Calculated properties

r²SCAN run on NaCdSb (Pnma, No. 62) finished: largest principal effective mass of holes = 0.76 m0, m*_DOS,h = 0.90 m0, energy separation to the next band at the valence band maximum = 0.03 eV, closest approach in energy of the top valence band to the next lower band around the VBM = 0.01 eV, contrast in directionality between electrons and holes = 22.3, average effective mass of the heavier carrier = 0.52 m0
linear response in PBEsol run on MgZrHg6 (Fm-3m) finished: λ = 0.57
r²SCAN run on FeB-type zirconium monosilicide finished: ΔH_f = -1.0 eV/atom; vs measured: formation enthalpy -37 kcal/mol (FeB type, 298 K)
r2SCAN+rVV10 run on NbSb (Cmcm) finished: magnetic moment per atom = 0.0 μB/atom
PET-OMAD, anharmonic (SCPH), at 300 K (on a structure that the potential relaxed and DFT didn't) run on RbNa5As2 (P4/mmm), temperature: 300 finished: equilibrium volume at 300 K (SCPH, MLIP) = 25.45 A^3/atom
r²SCAN run on Pd5HgSe (P4/mmm, No. 123) finished: mean absorption cross section per unit volume of a small sphere in water at wavelengths from 700 to 1350 nm = 3.7 μm² per μm³, mean absorption cross section per unit volume of a small sphere in water at wavelengths from 400 to 700 nm = 17.6 μm² per μm³
LDA against the same mixture run on TaVH3 (Cmme), compare: mixture finished: energy above the competing phase assemblage in the local-density approximation = 75 meV per atom
r²SCAN run on CaMnPtGe2 (P4/nmm, No. 129) finished: magnetic moment per atom = 0.0 μB/atom
r2SCAN with independent particles and HSE06's gap, at long wavelengths run on GaNbO4 (C2/m) finished: independent-particle birefringence Δn in the long-wavelength limit = 0.069, independent-particle refractive index in the long-wavelength limit = 2.01
r²SCAN run on BaB2S4 (I422, No. 97) finished: ΔH_f = -1.1 eV/atom
LDA run on Mg2SnS4 (I4/mmm, No. 139) finished: atomic volume = 19 A^3/atom
r²SCAN run on MoBe4C3 (P63/mmc, No. 194) finished: atomic volume = 8 A^3/atom
an independent-particle absorption spectrum (r2SCAN, shifted to HSE06's gap) run on ternary skutterudite Rh2Ge3S3 (R-3, No. 148) finished: ε_∞ (IPA) = 12.72, independent-particle birefringence Δn in the long-wavelength limit = 0.028, independent-particle refractive index in the long-wavelength limit = 3.57, spread of the absorption onset energy E_onset between polarisations = 0.09 eV, calculated absorption onset relative to the band gap = 0.29 eV
HSE run on CdSbS2Cl (Pnma) finished: atomic volume = 24 A^3/atom; vs measured: volume 23.80 Å³/atom (293 K, diffraction)
r2SCAN+rVV10 run on HgB2S4 (P-1, No. 2) finished: static dielectric constant κ = 6
HSE run on Li2WO3(TeO3) (R3, No. 146) finished: calculated minimum direct band gap = 4.61 eV
r2SCAN+rVV10 run on vacancy-ordered double perovskite cesium titanium bromide finished: density = 4.40 g/cm^3, signed distance to the hull of all other phases (positive above) = -82 meV per atom, cohesive energy E_c = 3.47 eV/atom
r²SCAN run on ThRhGe3 (I4mm, No. 107) finished: density = 9.46 g/cm^3, signed distance to the hull of all other phases (positive above) = 26 meV per atom, cohesive energy E_c = 5.29 eV/atom, electronic DOS g(E_F) = 0.29 per eV per atom
r²SCAN run on strontium fluoroiodide (Pnma, No. 62) finished: ΔH_f = -3.1 eV/atom
r²SCAN run on Sr2(SeO3)(TeO3) (P21/m, No. 11) finished: magnetic moment per atom = 0.0 μB/atom
HSE run on Ba2ScSbO6 (Fm-3m, No. 225) finished: calculated minimum direct band gap = 5.51 eV, calculated band-gap energy (incl. SOC) = 5.46 eV, density = 6.47 g/cm^3, signed distance to the hull of all other phases (positive above) = -101 meV per atom; vs measured: band gap 4.2 eV (powder, diffuse reflectance); Ba2ScSbO6 (tetragonal): density 6.54 g/cm³
PET-OMat, quasi-harmonic to first order, on a structure that the potential relaxed and DFT didn't run on Dy2Ni2As (P63/mmc, No. 194) finished: average linear thermal expansion coefficient at 300 K (machine-learning potential) = 8.0 ppm/°C, average Grüneisen parameter at 300 K from a machine-learning potential = 1.07, MLIP-predicted isochoric thermal pressure coefficient at 300 K = 2.11 MPa/K, a-axis CTE at 300 K (MLIP) = 21.3 ppm/°C, linear thermal expansivity parallel to b at T = 300 K (machine-learned force field) = 21.3 ppm/°C, thermal expansion coefficient along the c axis at 300 K from a machine-learned potential = -18.6 ppm/°C
G0W0 with the Bethe-Salpeter equation (from r2SCAN) run on Li2ZrTeO6 (R3, No. 146) (remark: estimated for the indirect exciton, with the direct one at 5.06 eV) finished: calculated G0W0+BSE optical gap = 4.69 eV; vs measured: band gap 4.08 eV
rev-vdW-DF2 run on SbAsO4 (P21/m, No. 11) finished: atomic volume = 15 A^3/atom; vs measured: volume 14.65 Å³/atom (diffraction)